Simulation summary

LaMoO4 in Cmcm, (100) facet, terminated by half a layer of LaMoO4, with LaMoO4 beneath / r2SCAN+U / moment within spheres of topmost atoms (Mo) 0.40 μB
wurtzite GaN in P63mc, Ge_Ga–C_Ga complex / r²SCAN / transition level above valence band (+2/+1) 1.95 eV
Si2N2O in Cmc21, F on O's site next to O on N's site / HSE (remark: some electrons of O_N(-3) may be the host's own) / binding energy (positive if they attract) (Fermi level at the conduction band's bottom) -0.41 eV
rock-salt CaS, migration of the sulfur vacancy, q=+2 / HSE (remark: not checked against measurements) / migration barrier (one hop, over the shortest distance, 4.03 Å) 1.89 eV
C7H5N4Tl in C2/c / r2SCAN+rVV10 / exfoliation energy 12.4 meV/Å² / exfoliation energy 9 meV/atom / layer ionisation energy 5.24 eV
A15 Nb3Al, (110) facet, Al-terminated, with Nb beneath and, on the other side, Nb-terminated, with Nb and Nb beneath / r²SCAN / mean surface energy 2.30 J/m² / mean tensile surface stress averaged over directions 2.3 N/m
Ba3CaSi2 in Ibam, Ba_Ca, under the most favorable growth conditions for the defect / r2SCAN with HSE06 band edges / formation energy with Fermi level in mid gap 0.38 eV
La6MoO12 in R-3, V_O, Wyckoff position 18f (0.04, 0.18, 0.89), at the chemical potential limit most favorable to the defect / r2SCAN with HSE06 band edges (remark: further charges may be stable) / formation energy with Fermi level at valence band top (charge +2) -4.39 eV / formation energy with Fermi level at valence band top (charge +1) -1.87 eV
NH4BPO4F in P213, (210) facet, terminated by half a layer of F, with HB2O beneath / r²SCAN / filled surface states above valence top 0.84 eV / empty surface states below conduction bottom 0.17 eV / tensile surface stress averaged over directions 0.6 N/m
BiPdSe in P213, (100) facet, BiSe-terminated, with Pd beneath / r²SCAN / outer atoms move out from slab middle (Se) -0.04 Å / outer atoms move out from slab middle (Bi) -0.04 Å
Bi2Ge0.75Mn0.25Te4 in R-3m, configurationally random alloy / r2SCAN+rVV10 / formation energy -0.2 eV per atom
cupromolybdite (Cu3Mo2O9) / r²SCAN / volume 14 Å³ per atom; vs measured: volume 13.74 Å³/atom (diffraction)